Simulation summary

TaNbC2 [#166] by DFT (PBEsol) → mean atomic volume 11 Å³/atom
Ca3LaSn2 [#164] by DFT (PBE) → mean atomic volume 31 Å³/atom
Yb4SO3 [#221] by revTPSS → mean atomic volume 16 Å³/atom
AgCuI2 [#11] by PBE+D3(BJ) → mean atomic volume 28 Å³/atom
InAl2As3 [I-4m2] by PET-MAD-S 1.6 (machine-learned potential) → mean atomic volume 25 Å³/atom
AlBN2 [#156] by DFT (PBE) → mean atomic volume 8 Å³/atom
Mn2PtNi [#47] by DFT (LDA) (remark: doubtful) → mean atomic volume 11 Å³/atom
CaCN2 [R-3m] by MACE-MPA-0 (machine-learned potential) → mean atomic volume 15 Å³/atom; vs experiment: volume 14.54 Å³/atom (diffraction)
SnF4 [#139] by vdW-DF-cx → mean atomic volume 14 Å³/atom; vs experiment: volume 13.01 Å³/atom (diffraction)
PtCdAl2 [#164] by PET-OMAD-S (machine-learned potential) → mean atomic volume 21 Å³/atom
BaAl4 [#139] by DFT (PBE) → mean atomic volume 24 Å³/atom
Cr5NbC6 [#47] by PET-OMat-S (machine-learned potential) → mean atomic volume 9 Å³/atom
NbP [#109] by DFT (PBEsol) → mean atomic volume 16 Å³/atom
Fe2TeSe3 [#6] by DFT (r2SCAN) → mean atomic volume 18 Å³/atom
Sr4Te3S [#221] by DFT (r2SCAN) → mean atomic volume 35 Å³/atom
Co3Ir [#221] by DFT (PBE) (remark: doubtful) → mean atomic volume 12 Å³/atom
Pt3SSe5 [#8] by PBE+D3(BJ) → mean atomic volume 19 Å³/atom
BiSbAsPO8 [#6] by SevenNet-l3i5 (machine-learned potential) → mean atomic volume 15 Å³/atom
Hf3TiN4 [Cm] by SevenNet-l3i5 (machine-learned potential) → mean atomic volume 11 Å³/atom
TiO2 [#154] by DFT (PBEsol) → mean atomic volume 20 Å³/atom; vs experiment: TiO2 (P42/mnm): volume 10.41 Å³/atom (diffraction)
GeSi5P2N6 [#6] by PET-OMat-S (machine-learned potential) → mean atomic volume 14 Å³/atom
BaSrTi2O6 [#225] by PBEsol+U → mean atomic volume 12 Å³/atom
CaSiO3 [R-3c] by MACE-MPA-0 (machine-learned potential) → mean atomic volume 14 Å³/atom; vs experiment: CaSiO3 (P-1): volume 13.36 Å³/atom (diffraction)
Ga2Al2SbAs3 [#6] by PET-OMAD-S (machine-learned potential) → mean atomic volume 24 Å³/atom